We ran PBEsol on Nb4W5 in P-3m1 (remark: doubtful) and found that its mean density of states in a window of roughly ±0.2 eV centred on EF is 0.517 states/eV per atom.

We ran PBEsol on BeZn3STe3 in R3m and found that its elastic constant C13 is 31.17 GPa, its elastic constant C33 is 109.8 GPa, its elastic constant C44 is 25.24 GPa, its Poisson's ratio (Voigt–Reuss–Hill average) is 0.284, its longitudinal sound velocity vl (polycrystalline) is 4.255 km s⁻¹ and its polycrystalline transverse sound velocity is 2.336 km s⁻¹.

We ran MACE-MPA-0 (machine-learned potential) on CuNiRu2 in P4mm and found that its elastic constant C44 is 133.3 GPa, its Poisson's ratio (Voigt–Reuss–Hill average) is 0.292, its longitudinal sound velocity vl (polycrystalline) is 5.702 km s⁻¹, its polycrystalline transverse sound velocity is 3.088 km s⁻¹ and its Debye temperature (elastic) is 438.4 K.

We ran r2SCAN on tetragonal BaO2 in I4/mmm and found that its average volume per atom is 16.6 Å^3/atom. In the lab, it shows a volume of 16.33 Å³/atom (diffraction).

When In2IrRh in Fm-3m is calculated with WC, the mean density of states in a window of roughly ±0.2 eV centred on EF is 0.589 states/eV per atom and the average Fermi velocity is 3.941 10⁵ m/s.

We ran WC on Ga2HfScTa2 in Imma (remark: doubtful: it includes the strain energy of another functional's geometry) and found that its formation enthalpy is -0.35 eV per atom.

When BaO6Pb2Sr in Imm2 is calculated with PBEsol, the me* is 0.45 m0.

We ran LDA on CTi3Zn in Pm-3m and found that its mean density of states in a window of roughly ±0.2 eV centred on EF is 0.641 states/eV per atom.

When GeZr2 in I4/mcm is calculated with MACE-MPA-0 (machine-learned potential), the average volume per atom is 20.1 Å^3/atom.

When half-Heusler GePdTi is calculated with vdW-DF2, the me* is 1.33 m0.

When In4NP2Sb in P3m1 is calculated with HSE06, the lowest zone-center optical phonon frequency (negative if imaginary) is 32.22 1/cm.

When WMo2S2Se4 in Cm (+2.4% uniaxial strain along [010], other dimensions held) is calculated with r2SCAN+D3(BJ), the average nearest-neighbor distance ⟨dNN⟩ is 2.470 Å, the shortest bond length from Se to its first coordination sphere is 2.518 Å and the longest Se–X distance (X = first-shell neighbor) is 2.539 Å.

When AsGaInN in R3m ((0001) biaxial strain, ε = -1%) is calculated with HSE06, the calculated VBM–CBM gap is 0.00 eV.

We ran PET-OMat-S (machine-learned potential) on ferroelectric orthorhombic zirconium oxide ((010) biaxial strain, ε = -0.5%) and found that its average volume per atom is 11.5 Å^3/atom. Experimentally, unstrained ZrO2 (Pca21) has a volume of 11.28 Å³/atom (diffraction).

We ran r2SCAN on α-elemental tin in Fd-3m (+2.25% shear deformation between [110] and [001]) and found that its average nearest-neighbor distance ⟨dNN⟩ is 2.833 Å, its shortest bond length from Sn to its first coordination sphere is 2.833 Å and its longest Sn–X distance (X = first-shell neighbor) is 2.854 Å.

We ran PBEsol on InGa4AsP4 in R3m and found that its elastic constant C13 is 38.45 GPa, its elastic constant C33 is 158.4 GPa, its elastic constant C44 is 39.72 GPa, its Poisson's ratio (Voigt–Reuss–Hill average) is 0.254, its HV (empirical estimate) is 6.813 GPa and its longitudinal sound velocity vl (polycrystalline) is 5.486 km s⁻¹.

When Mg3Pt4Zn in I4/mmm is calculated with HSE06, the mean density of states in a window of roughly ±0.2 eV centred on EF is 0.182 states/eV per atom.

When SSeSn2Te2 in P3m1 ((0001) biaxial strain, ε = -2%) is calculated with r2SCAN+D3(BJ), the lowest zone-center optical phonon frequency (negative if imaginary) is 22.33 1/cm.

We ran r2SCAN on AuCuSn in F-43m and found that its formation enthalpy is 0.01 eV per atom.

We ran r2SCAN on P2TaV3 in I4mm and found that its calculated VBM–CBM gap is 0.00 eV.

When BeZn3S2Se2 in Cmm2 (-1% biaxial strain in the (001) plane) is calculated with HSE06, the calculated VBM–CBM gap is 3.28 eV.

When barium bismuth oxide in P-1 is calculated with HSE06, the calculated VBM–CBM gap is 0.92 eV.

We ran r2SCAN on RhAl5 in I4/mcm and found that its basal-plane ρe-ph at room temperature is 41.52 μΩ·cm, its phonon resistivity ρph parallel to c at room temperature is 48.46 μΩ·cm, its λ is 0.377 and its electron mean free path λ (300 K) is 6.658 nm.

We ran SG4 on Hg3STe2 in Cmc21 and found that its formation enthalpy is -0.11 eV per atom.